formula & symmetry & case & functional & result & experiment \\
\hline
Ge1 Pd1 Pt3 Si3 & Pm & +1.6% biaxial strain parallel to (001), zero out-of-plane strain & PBE & calculated bandgap energy 0.00 eV & - \\
S2 Se1 Sn3 & P$\bar{3}$m1 & - & LDA & volume 24.5 Å³/atom & - \\
ordered Hf$_{0.25}$Zr$_{0.75}$O$_2$ & Pmmm & - & SevenNet-l3i5 (machine-learned potential) & volume 11.3 Å³/atom & - \\
intermetallic SnAu$_3$ & I4/mmm & - & PBEsol & Debye temperature from elastic constants 95.36 K & - \\
ZrTa$_3$Nb$_4$N$_8$ (zirconium tantalum niobium nitride) & P3m1 & - & PBE & volume 10.9 Å³/atom & - \\
WReSe$_4$ (tungsten rhenium selenide) & P$\bar{6}$m2 & - & PBE & DOS within ~0.2 eV of E$_F$ 0.533 states/eV per atom; spin polarisation near the Fermi level 26.14 %; largest local magnetic moment (spin contribution) 0.508 μB & - \\
CaPbZr2O6 & I-42m & - & PBEsol & calculated bandgap energy 3.29 eV & - \\
CuMnO$_2$ (copper manganese oxide) & P$\bar{1}$ & under biaxial strain of +1.2% in the (100) plane & PBEsol & volume 11.3 Å³/atom & unstrained CuMnO2 (C2/m): volume = 11.38 Å³/atom (diffraction) \\
YGe2InTe5 & P3m1 & - & rev-vdW-DF2 & unit-cell edge length a 4.275 Å; length of lattice vector c 17.12 Å; crystal density 6.048 g cm⁻³; average nearest-neighbour interatomic distance 2.955 Å; min. Te–1NN distance 2.874 Å; d$_{max}$ from Te to its first coordination shell 3.237 Å & - \\
In2Ga2N3F3 & R3 & - & PBE & electron band mass 0.19 m_0 & - \\
intermetallic CaCd$_9$Co$_2$ & P6/mmm & - & PBE & DOS within ~0.4 eV of E$_F$ 0.673 states/eV per atom; spin polarisation near the Fermi level -48.59 %; largest local magnetic moment (spin contribution) 1.381 μB & - \\
Ta$_3$PtSi$_4$ (tantalum platinum silicide) & Pm & under biaxial strain of +1% in the (001) plane & PBEsol & d$_{max}$ from Pt to its first coordination shell 2.401 Å; out-of-plane strain ε$_⊥$ for the (001) orientation -1.460 % & - \\
NbMoTe$_4$ (niobium molybdenum telluride) & P$\bar{6}$m2 & under biaxial strain of +2.4% in the (0001) plane & rev-vdW-DF2 & volume 26.8 Å³/atom & - \\
In2GeSiO7 & Cm & - & PBE & min. O–1NN distance 1.621 Å; d$_{max}$ from O to its first coordination shell 1.772 Å & - \\
FeB-type titanium monosilicide & - & - & r2SCAN & volume 14.8 Å³/atom & - \\
In$_5$GaP$_6$ (indium gallium phosphide) & P$\bar{4}$m2 & - & vdW-DF-cx & calculated bandgap energy 0.61 eV & - \\
MnP-type NiSi & Pnma & +1% biaxial strain in the (001) plane & MACE-MPA-0 (machine-learned potential) & total energy per atom referenced to zero strain 1.850 meV per atom; mean in-plane stress σ$_∥$ (positive = tensile) 2.411 GPa & - \\
Cr1 Ge1 Te3 & - & 2D sheet, biaxial in-plane strain ε = +1.6% & PBEsol & valence band maximum below the vacuum level 5.08 eV & - \\
silicon(IV) oxide (SiO$_2$) & Pna2$_1$ & under biaxial strain of +3% in the (001) plane & PBE & volume 16.4 Å³/atom & unstrained SiO2 (P3221): volume = 12.55 Å³/atom (diffraction) \\
C1 Mg1 Sn1 Te1 & R3m & - & PET-MAD-S 1.6 (machine-learned potential) & enthalpy of formation 0.46 eV/atom & - \\
willemite-II Si3N4 & I-43d & - & vdW-DF-C09 & ΔE (vs. P31c phase) 56.87 meV per atom & - \\
Cd$_2$HgS$_3$ (cadmium mercury sulfide) & I$\bar{4}$m2 & under biaxial strain of -2% in the (001) plane & r2SCAN & out-of-plane strain ε$_⊥$ for the (001) orientation 2.982 % & - \\
PbGe3SeSTe2 & Pm & - & HSE06@PBE & calculated smallest valence-to-conduction band gap at the same k-point 0.837 eV & - \\
CoCu3 & Pmmm & +2% biaxial strain in the (001) plane & MEAM (force field) & total energy per atom referenced to zero strain 7.778 meV per atom; mean in-plane stress σ$_∥$ (positive = tensile) 5.222 GPa & - \\
B1 caesium iodide & - & under biaxial strain of +1.5% in the (001) plane & PET-MAD-S 1.6 (machine-learned potential) & volume 60.3 Å³/atom & unstrained CsI (Pm-3m): volume = 47.62 Å³/atom (diffraction) \\
Hf$_8$C$_5$ (hafnium carbide) & R$\bar{3}$m & +2% biaxial strain parallel to (0001), zero out-of-plane strain & rev-vdW-DF2 & DOS within ~0.4 eV of E$_F$ 0.395 states/eV per atom & - \\
intermetallic CoNiSn$_2$ & P4/mmm & - & LDA & DOS within ~0.2 eV of E$_F$ 0.757 states/eV per atom; average electron speed at the Fermi level 3.575 10⁵ m/s; spin polarisation near the Fermi level -34.24 %; largest local magnetic moment (spin contribution) 0.344 μB & - \\
cobalt metal (Co) & Fm$\bar{3}$m & - & optB86b-vdW & elastic constant C$_{12}$ 182.6 GPa; elastic constant C$_{44}$ 153.3 GPa; largest local magnetic moment (spin contribution) 1.611 μB & C12 = 160 GPa (298 K), C44 = 92 GPa (298 K); Co (cubic close-packed (fcc), nanocrystalline, Fm-3m): ordered moment = 1.8 μB (film, 21.6 nm, for Co, 300 K, SQUID magnetometry) \\
half-Heusler NiZnSb & - & uniaxial ε_[111] = +1.5%, ε$_⊥$ = 0 & LDA & DOS within ~0.2 eV of E$_F$ 0.381 states/eV per atom; average electron speed at the Fermi level 8.255 10⁵ m/s & - \\
Ba1 F1 Li1 Te1 & P4/nmm & - & SevenNet-l3i5 (machine-learned potential) & lowest q = 0 optical phonon frequency ν$_{opt}$ (minus sign if imaginary) 52.50 cm⁻¹ & - \\
BaSrTiPbO6 & Pmm2 & - & r2SCAN & unit-cell edge length a 5.739 Å; unit-cell parameter b 5.774 Å; length of lattice vector c 4.253 Å; crystal density 6.786 g cm⁻³; average nearest-neighbour interatomic distance 2.112 Å; min. Ba–1NN distance 2.848 Å & - \\
ordered W$_{0.5}$Mo$_{0.5}$S$_2$ & Cm & - & r2SCAN+D3(BJ) & min. Mo–1NN distance 2.399 Å; d$_{max}$ from Mo to its first coordination shell 2.410 Å & - \\